tetragonal BaSe2S in P-42_1m; PBEsol+D3; lowest Γ-point phonon frequency excluding acoustic modes (imaginary reported as negative) 62.65 cm⁻¹
hexagonal MnCoGe, (10-10) biaxial strain, ε = +2.4%; DFT-PBEsol; lowest Γ-point phonon frequency excluding acoustic modes (imaginary reported as negative) 101.5 cm⁻¹
cubic BZO in Pm-3m; TM; V/N 15 Å³/atom [measured: volume 14.73 Å³/atom (diffraction)]
tetragonal AgCd2InS4 in I-42m; DFT-PBEsol; formation enthalpy -0.5 eV/atom
rhombohedral nickel monosulfide; DFT-PBEsol; a 9.414 Å; lattice parameter c 3.093 Å; density ρ 5.713 g/cc; mean nearest-neighbour distance 2.212 Å; minimum nearest-neighbour distance for Ni 2.212 Å [measured: a = 9.616, c = 3.152 Å (millerite, 298 K, X-ray diffraction), density 5.5 g/cm³ (rhombohedral)]
tetragonal ScCoFeGe2 in I-4m2; MACE-MPA-0 (machine-learned potential); bulk modulus B 126 GPa
BiTe in Fm-3m; DFT-r2SCAN; density of states N(E) averaged over approximately E_F ± 0.2 eV 0.801 states/eV per atom; average Fermi velocity 11.97 10⁵ m/s
Mg2NiO3 in Immm, -1% uniaxial strain along [100]; DFT-HSE06; a 2.938 Å; length of lattice vector b 4.200 Å; lattice parameter c 8.884 Å; density ρ 4.706 g/cc; mean nearest-neighbour distance 2.083 Å; shortest Mg–neighbor distance in the first coordination shell 2.076 Å
trigonal Sn3TeS2Se3 in P3m1; rVV10; lowest Γ-point phonon frequency excluding acoustic modes (imaginary reported as negative) 18.04 cm⁻¹
cubic cerium dioxide, (110) biaxial strain, ε_∥ = -4.5%, ε_⊥ = 0; revTPSS; theoretical bandgap energy 2.2 eV [measured: unstrained CeO2 (fluorite, Fm-3m): band gap 3.2 eV (single crystal, UV-visible absorption)]
monoclinic Mg4Pt3AuGa2 in C2; r2SCAN+SOC; density of states N(E) averaged over approximately E_F ± 0.2 eV 0.295 states/eV per atom
rhombohedral Ba4CaSe5 in R-3m, in the Ba4CaTe5 lattice; DFT-r2SCAN; lowest Γ-point phonon frequency excluding acoustic modes (imaginary reported as negative) 26.35 cm⁻¹